We ran optPBE-vdW on C$_4$H$_6$O$_2$ (Fdd2) (pressure: 2 GPa) and found that its calculated smallest direct gap is 4.995 eV.

We ran HSE06 on CaPbTeO$_6$ (P312) (at the lattice parameters of SrPbTeO$_6$) and found that its calculated smallest direct gap is 3.385 eV.

When cesium hexafluorobromate (CsBrF$_6$) (R-3m) (uniaxial ε_[0001] = +3%, ε$_⊥$ = 0) is calculated with DD-PBE0, the calculated smallest direct gap is 7.799 eV.

We ran LDA (VWN) on cadmium metaniobate (CdNb$_2$O$_6$) (C2/m) (under biaxial strain of -3.6% in the (001) plane) and found that its calculated smallest direct gap is 3.427 eV.

When PbCd4S3Se2 (C2/m) is calculated with HSE06, the calculated smallest direct gap is 1.894 eV.

We ran LDA on C$_{10}$H$_{10}$F$_6$ClN$_2$P (C2/m) (+4.5% [100]/[010] shear strain) (remark: doubtful: the differences between the cells may be largely numerical noise or rounding) and found that its calculated smallest direct gap is 4.313 eV.

When phosphorus trifluoride (PF$_3$) (P6$_3$) is calculated with LDA, the calculated smallest direct gap is 5.751 eV.

When indium telluride chloride (InTeCl) (C2/m) is calculated with HSE06 (remark: doubtful: the cells may differ in a second way, such as a distortion that only some of them made, so their differences needn't come from the stated change), the calculated smallest direct gap is 2.172 eV.

We ran LDA on K$_2$GeBr$_4$ (I4/mmm) and found that its calculated smallest direct gap is 1.027 eV.

When ZnCd$_2$Sn$_3$O$_6$ (P4mm) (pressure: 2 GPa) is calculated with PBE0, the calculated smallest direct gap is 2.279 eV.

When C$_{22}$H$_{15}$Br$_2$O$_6$P (P1) is calculated with rVV10, the calculated smallest direct gap is 3.174 eV.

When BaSr2MgP2O (I4mm) is calculated with HSE06, the calculated smallest direct gap is 2.165 eV and the hole mass (harmonic mean over directions) is 0.464 m_e.

When β-TeO2 (Pbca) (-4.5% biaxial strain in the (001) plane) is calculated with LDA, the calculated smallest direct gap is 2.085 eV. Experiment gives unstrained TeO2 (Pbca) an optical gap of 3.7 eV (optical absorption).

We ran HSE06+D3 on carbon diselenide (CSe$_2$) (Pa-3) and found that its calculated smallest direct gap is 3.617 eV, its hole mass (harmonic mean over directions) is 1.586 m_e, its shear modulus (Hill average) is 1.54 GPa, its Young's modulus (Hill average) is 3.94 GPa, its elastic constant C11 is 4.32 GPa and its elastic constant C12 is 2.31 GPa.

When Ag$_2$ScTlS$_4$ (I-4) is calculated with HSE06, the calculated smallest direct gap is 1.942 eV.

We ran TPSS on Ga$_5$Al$_3$P$_8$ (Amm2) and found that its calculated smallest direct gap is 1.657 eV.

When AlGa$_3$Te$_3$Se (Cm) (under biaxial strain of +1% in the (001) plane) is calculated with optB88-vdW, the calculated smallest direct gap is 0.715 eV.

When MgPbSn$_2$Se$_4$ (P2/m) (+1.8% [100]/[010] shear strain) is calculated with HSE06, the calculated smallest direct gap is 0.169 eV, the energy relative to the unstrained cell is 0.817 meV/atom and the shear stress is 0.589 GPa.

We ran HSE06 on RbPbGeO3F (P-6m2) and found that its calculated smallest direct gap is 4.370 eV.

When C$_3$H$_{20}$N$_4$S$_{10}$ (Fmm2) (pressure: 1 GPa) is calculated with PBE0, the calculated smallest direct gap is 3.231 eV.

When Cs$_3$Rb$_2$CuBiSb (R3m) (pressure: 6 GPa) is calculated with HSE06, the calculated smallest direct gap is 1.894 eV and the hole mass (harmonic mean over directions) is 0.900 m_e.

We ran PBEsol+SOC on antifluorite potassium oxide (Fm-3m) and found that its calculated smallest direct gap is 2.346 eV.

When Zn$_2$HgS$_2$Te (Cm) (at the lattice parameters of Cd$_2$HgS$_2$Te) is calculated with CAM-B3LYP, the calculated smallest direct gap is 3.423 eV.

We ran HSE06 on Cs6RbKCu4P4 (Cm) and found that its calculated smallest direct gap is 1.698 eV and its hole mass (harmonic mean over directions) is 1.088 m_e.

When digallium pentatelluride (Ga$_2$Te$_5$) (Cmc2$_1$) (uniaxial ε_[100] = +1.6%, ε$_⊥$ = 0) is calculated with r2SCANh, the calculated smallest direct gap is 1.378 eV. When Ga2Te5 (I4/m) is measured, the smallest direct gap is 1.36 eV (film, optical absorption corrected for scattering).

We ran HSE06 on Pb$_5$SnZnSe$_7$ (R3m) and found that its calculated smallest direct gap is 0.843 eV.

When C$_{10}$H$_{24}$Cu$_2$N$_4$O$_8$ (P-1) (pressure: 2 GPa) is calculated with TPSS (remark: not the ground state), the calculated smallest direct gap is 0.396 eV.

When C$_{46}$H$_{44}$N$_6$O$_2$ (P-1) is calculated with PBEsol+D3, the calculated smallest direct gap is 0.863 eV.

When SbNS$_2$F$_6$ (C2/m) (pressure: 1 GPa) is calculated with B3LYP, the calculated smallest direct gap is 3.915 eV.

When orthorhombic L-cysteine (C$_3$H$_7$NO$_2$S) is calculated with HSE06+D3(BJ), the calculated smallest direct gap is 6.204 eV.

When Be$_2$Zn$_5$S$_7$ (R3m) (under biaxial strain of +2% in the (0001) plane) is calculated with r2SCAN+rVV10, the calculated smallest direct gap is 3.094 eV.

We ran HSEsol on TeI4 (I41/amd) (+1.2% biaxial strain in the (001) plane) (remark: doubtful: the step to a band edge, which was taken from another method's bands, may not hold here) and found that its calculated smallest direct gap is 2.557 eV.